First-principles data

r²SCAN+rVV10 run on cubic BaGe2Te5 (Fd-3m) finished: bulk modulus = 24 GPa
r2SCAN run on orthorhombic Ba2Ge (Pnma), (011) surface plane finished: surface energy = 0.49 J/m2
r2SCAN run on rhombohedral Ca3Al2C2O2 (R-3m), temperature: 300, grain: 20 finished: lattice thermal conductivity in its best direction at 300 K by the Boltzmann equation in r2SCAN = 17.13 W/(m K), mean lattice thermal conductivity with one isotope of each element at 300 K by the Boltzmann equation in r2SCAN = 15.35 W/(m K), share of the heat-carrying phonons' scattering that is by four-phonon collisions at 300 K by the Boltzmann equation in r2SCAN = 8.0 %, free path beyond which half of the heat is carried at 300 K by the Boltzmann equation in r2SCAN = 21.5 nm, lattice thermal conductivity along a at 300 K by the Boltzmann equation in r2SCAN = 17.13 W/(m K), lattice thermal conductivity along b at 300 K by the Boltzmann equation in r2SCAN = 17.13 W/(m K)
r2SCAN run on Ti5Ta7C8 (R3m) finished: bulk modulus = 253 GPa
r2SCAN run on CaZr2RuIn2 (P4/mmm) finished: formation energy = -0.49 eV/atom
Boltzmann equation in the hybrid HSE06 run on InAl4N5 (Cmc21), temperature: 300, grain: 20 finished: mean lattice thermal conductivity at 300 K by the Boltzmann equation in HSE06 = 66.87 W/(m K), lattice thermal conductivity in its worst direction at 300 K by the Boltzmann equation in HSE06 = 50.46 W/(m K), ratio of the best direction's lattice thermal conductivity to the worst's at 300 K by the Boltzmann equation in HSE06 = 1.58, mean width of the phonons, as a share of their frequency, at 300 K by the Boltzmann equation in HSE06 = 0.30 %, share of the lattice thermal conductivity that is tunnelling between modes at 300 K by the Boltzmann equation in HSE06 = 0.00 %, mean lattice thermal conductivity in HSE06 at 300 K in grains of 20 nm = 10.3 W/(m K)
PBEsol run on hexagonal BaAg4Cd (P6/mmm) finished: formation energy = -0.11 eV/atom
HSE06 run on tetragonal Si7Se2 (I-4m2) finished: calculated least direct gap = 0.80 eV, calculated band gap with spin-orbit coupling = 0.77 eV
PBEsol run on cubic MnBe3 (Pm-3m) finished: density = 4.06 g/cm³, energy above competing phases = 24 meV/atom, states at Fermi level = 0.42 per eV per atom
r2SCAN run on orthorhombic LiMg2TaN3F (Amm2) finished: electronic permittivity = 6.77, lowest optical vibration at Γ = 137 cm⁻¹, highest vibration at Γ, with the longitudinal shift = 785 cm⁻¹, mean frequency of the polar vibrations = 175 cm⁻¹
r²SCAN+rVV10 run on orthorhombic LiBiTe2 (Fdd2) finished: static dielectric constant = 75.8
HSE06 run on cubic gallium nitride (GaN) (Fm-3c) finished: calculated least direct gap = 3.41 eV; vs experiment: GaN (P63mc): band gap 3.36 eV (300 K, direct)
r2SCAN run on ScSnS3 (P3112) finished: hole mass in the heaviest direction = 1.02 mₑ, holes' distance to the next band at their edge = 0.82 eV, holes' least distance to the next band, among the states near their edge = 0.43 eV, distance from the holes' edge to the other spin's = 0.00 eV
r2SCAN run on cubic Ca3LaO4 (I4_132) finished: volume = 14.7 Å³/atom
r2SCAN run on rhombohedral Ba2Ta3Nb12O32 (R3) finished: density = 6.49 g/cm³, cohesive energy = 6.93 eV/atom, states at Fermi level = 0.232 per eV per atom
r2SCAN run on monoclinic Cu21OTe16 (Pm) finished: volume = 20.9 Å³/atom
r2SCAN run on orthorhombic SrMgZn2O4 (Pmn2_1) finished: volume = 13.6 Å³/atom
HSE06 run on orthorhombic silicon diselenide (SiSe2) (Ibam) finished: calculated band gap = 3.25 eV; vs experiment: SiSe2 (phase not stated): band gap 2.4 eV
r²SCAN+rVV10 run on rhombohedral Bi17Te2 (R-3m) finished: volume = 35.2 Å³/atom
r2SCAN run on tetragonal silica (SiO2) (P4_2/n) finished: calculated band gap = 6.24 eV; vs experiment: SiO2 (phase not stated): band gap 9.0 eV (300 K)
r2SCAN run on trigonal MgZn4O5 (P3m1) finished: calculated band gap = 1.46 eV; vs experiment: Mg0.2Zn0.8O (wurtzite, P63mc): band gap 3.58 eV (film, 300 K, UV-Vis transmittance and reflectance)
r²SCAN+U run on monoclinic Ni11O12 (C2/m) finished: formation energy = -1.16 eV/atom
r²SCAN+rVV10 run on orthorhombic Rb2CdGeTe4 (Fddd), temperature: 300 finished: lattice thermal conductivity in its best direction at 300 K by the Boltzmann equation in r2SCAN = 0.48 W/(m K), mean lattice thermal conductivity with one isotope of each element at 300 K by the Boltzmann equation in r2SCAN = 0.36 W/(m K), share of the heat-carrying phonons' scattering that is by four-phonon collisions at 300 K by the Boltzmann equation in r2SCAN = 20.6 %, free path beyond which half of the heat is carried at 300 K by the Boltzmann equation in r2SCAN = 4.6 nm, lattice thermal conductivity along a at 300 K by the Boltzmann equation in r2SCAN = 0.48 W/(m K), lattice thermal conductivity along b at 300 K by the Boltzmann equation in r2SCAN = 0.26 W/(m K)
r²SCAN+D4 run on α-germanium telluride finished: volume = 28.0 Å³/atom; vs experiment: GeTe (Fm-3m): volume 27.27 Å³/atom (diffraction)
r2SCAN run on tetragonal Ca3YO4 (I4/mmm) finished: contrast of the reflectance between polarisations at 633 nm = 23 points, mean ε2 of the transitions between bands from 800 to 2500 nm = 0.7, mean absorption of a small sphere in water from 700 to 1350 nm = 56.5 μm² per μm³, mean absorption of a small sphere in water from 400 to 700 nm = 7.7 μm² per μm³
r2SCAN run on tetragonal Pt2HfO6 (P4_2/mnm), temperature: 300 finished: lattice thermal conductivity along c at 300 K by the Boltzmann equation in r2SCAN = 20.59 W/(m K)
r²SCAN+rVV10 run on kesterite silver zinc tin sulfide finished: formation energy = -0.48 eV/atom
a learned potential run on monoclinic Rh8ZnSi3 (Pm), pair: Si Zn finished: cost of the cheapest exchange of two atoms by a learned potential, in cells that it relaxed and DFT didn't = -0.03 eV, height of the lowest other order in the smallest cells, or in any if it lies clearly below the crystal, by a learned potential, in cells that it relaxed and DFT didn't = -5 meV per atom
r2SCAN run on orthorhombic Sm3RhO7 (Cmcm) finished: volume = 13.3 Å³/atom
r²SCAN+rVV10 run on orthorhombic Sc2SnSe4 (Cmcm) finished: net magnetic moment = 0.00 μB/atom
r2SCAN run on rhombohedral Hf3B2C2 (R-3m) finished: resistivity at 300 K of a square wire 8 nm wide in r2SCAN = 41.2 μΩ cm
r²SCANh run on CaTi2O5 (Pmmn) finished: electronic permittivity = 3.79, lowest optical vibration at Γ = 83 cm⁻¹, highest vibration at Γ, with the longitudinal shift = 991 cm⁻¹